DFT results

PBE0 gives delafossite LaCuO<sub>2</sub> a cell volume per atom of 18.1 Å³/atom. In experiments on it, the volume is 18.10 Å³/atom (diffraction).

RPBE predicts that tetragonal perovskite BaTiO<sub>3</sub> has a cell volume per atom of 14.1 Å³/atom. When it is measured, the volume is 12.86 Å³/atom (diffraction).